Calculated properties

Crystal; Space group; System; observed; Method; V/N [A^3/atom]
C2SiZr; #160; -; -; MACE-MPA-0 (machine-learned potential); 13.4
zircon-type lutetium(III) phosphate; -; at 3 GPa; LuPO4 (I41/amd) at ambient pressure: volume = 11.44 Å³/atom (298 K, diffraction); DFT-PBEsol; 11.2
alpha-NiS; P63/mmc; at 5 GPa; NiS (P63/mmc) at ambient pressure: volume = 13.60 Å³/atom (diffraction); SevenNet-0 (machine-learned potential); 12.8
fluorite-type LuH2; Fm-3m; at 2 GPa; LuH2 (Fm-3m) at ambient pressure: volume = 10.62 Å³/atom (diffraction); DFT-PBE; 10.3
chalcopyrite CuS2Tl; #122; -; volume = 21.87 Å³/atom (diffraction); PET-OMAD-S (machine-learned potential); 21.8
AlKSi; #216; -; -; DFT-PBEsol; 24.7
half-Heusler TaFeSb; F-43m; -; -; WC; 17.1
iridium; -; -; volume = 14.15 Å³/atom (diffraction); MEAM (force field); 14.2